Compound  Symmetry  System  experimental value  Method  Remark  Result
TlAgZn2O4 (thallium silver zinc oxide)  I-42m, No. 121  -  -  DFT (r2SCAN)  -  calculated density 7.39 g cm⁻³; E_hull (compound itself excluded from the hull) 111 meV per atom; cohesion energy 3.37 eV atom⁻¹; DOS at the Fermi level 0.03 per eV per atom
(221) intermetallic Os2TiAl surface  Fm-3m, No. 225  -  -  DFT (PBEsol)  -  vacuum work function 4.5 eV
RbLaSiO4  P212121, No. 19  -  -  DFT (r2SCAN)  -  shear modulus μ 48 GPa; Young modulus 122 GPa
ordered Mg0.5Cd0.5I2  R-3m, No. 166  -  -  HSE06+D3  -  theoretical minimum direct band gap 3.62 eV; calculated density 5.37 g cm⁻³; E_hull (compound itself excluded from the hull) 3 meV per atom
NSOF7  P1, No. 1  -  -  hybrid DFT (HSE06)  -  theoretical band-gap energy 5.4 eV
Sc3Hf4N8 (scandium hafnium nitride)  C2/m, No. 12  -  -  DFT (r2SCAN)  -  cell volume per atom 12 Å³/atom
Ag2Zn2Fe(PO4)3  Cc, No. 9  -  -  DFT (PBEsol)  -  cell volume per atom 11 Å³/atom
GaAl(H2S)BrCl5·H2O  P1  -  -  r2SCAN+rVV10  -  net magnetization 0.0 μB per atom
Pb3Hf2S7 (lead hafnium sulfide)  Pnma, No. 62  -  -  HSE06, on the structure from r2SCAN+rVV10, of the electrons alone, at long wavelengths  -  HSE06-calculated refractive-index anisotropy Δn 0.062; index of refraction calculated with HSE06 2.877
SmScO3  Pnma  -  -  DFT (r2SCAN)  -  κ_L along a at 300 K (BTE, r2SCAN) 4.47 W/mK; lattice thermal conductivity along the b axis at 300 K (BTE, r2SCAN) 4.15 W/mK; κ_L along c at 300 K (r2SCAN-BTE) 4.94 W/mK; mean free path above which phonons carry half of the heat at 300 K (Boltzmann transport, r²SCAN) 62.3 nm; isotopically pure average lattice thermal conductivity at 300 K (r2SCAN, BTE) 4.58 W/mK; four-phonon scattering fraction for heat-carrying modes at 300 K from the Boltzmann transport equation with r2SCAN 13.0 %
magnesium metasilicate ilmenite  -  -  MgSiO3 (enstatite, Pbca): band gap = 8.8 eV (300 K, normal-incidence specular reflectance)  HISS  -  theoretical bandgap energy E_g from HISS 9.45 eV; theoretical excess of the smallest direct bandgap over the fundamental bandgap at the HISS level 0.10 eV
Ti6Be2C7 (titanium beryllium carbide)  R-3m, No. 166  -  -  phonons alone in r2SCAN, at 300 K  -  electron λ_mfp (300 K, r2SCAN) 22.7 nm
SbSiTe3  P-31c, No. 163  carriers: electrons, per-atom: 0.05  -  DFT (r2SCAN)  -  r2SCAN superconducting transition temperature at a doping of 0.05 electrons per atom 5.7 K; T_c (anisotropic, r2SCAN, 0.05 e⁻/atom doping) 5.8 K; r2SCAN λ_ep at 0.05 e⁻/atom doping 0.99; Allen-Dynes logarithmic average frequency ω_ln for n-type doping of 0.05 carriers per atom, calculated with r2SCAN 7.0 meV
Cs5GeAs3  Pnma  -  -  hybrid DFT (HSE06)  -  net magnetization 0.0 μB per atom
AgScSe2 (silver scandium selenide)  R-3m, No. 166  temperature: 600, bands: hse06, doping: 21  -  r2SCAN's bands fitted to HSE06's (with spin-orbit coupling)  -  bandgap of the input band structure (HSE06 with spin-orbit coupling, negative if the bands overlap) 1.79 eV
MgSb2Se4  Pnma, No. 62  -  -  MPB, on r2SCAN with the gap of HSE06  -  minimum center-to-center spacing of two waveguides at a wavelength of 1310 nm 789 nm
intermetallic Ru3OsGa4Al4  P4mm, No. 99  -  -  Meep, on r2SCAN  -  transmittance of the wire-grid polariser at a wavelength of 365 nm 58 %
LiSnBi3  R3m  -  -  DFT (r2SCAN)  -  calculated density 8.01 g cm⁻³; E_hull (compound itself excluded from the hull) 83 meV per atom; cohesion energy 2.42 eV atom⁻¹; DOS at the Fermi level 0.155 per eV per atom
SrRh2B2 (strontium rhodium boride)  I4/mmm, No. 139  -  -  DFT (PBEsol)  -  compression modulus 100 GPa
BeAl2Ta2O9 (beryllium aluminum tantalum oxide)  Cc, No. 9  -  -  DFT (r2SCAN)  -  ΔE_f -3.1 eV atom⁻¹
Tl2ZnO2  P3m1  -  -  HSE06 with spin-orbit coupling  -  E_g^dir − E_g (HSE06+SOC) 0.20 eV; valley splitting Δ_v of the valence band edge at the HSE06 level 85 meV; relative weight of the Rashba component in the HSE06 conduction-band-edge spin texture 100 %
MgZr2O5  Cmcm  -  -  DFT (r2SCAN)  -  high-frequency dielectric constant ε_∞ (r2SCAN) 3.73
reidite (ZrSiO4)  I41/a  -  volume = 10.09 Å³/atom (diffraction)  DFT (r2SCAN)  -  cell volume per atom 10 Å³/atom
TlPrTe2 (thallium praseodymium telluride)  R-3m, No. 166  -  -  hybrid DFT (HSE06)  4f levels left out  theoretical band-gap energy 1.0 eV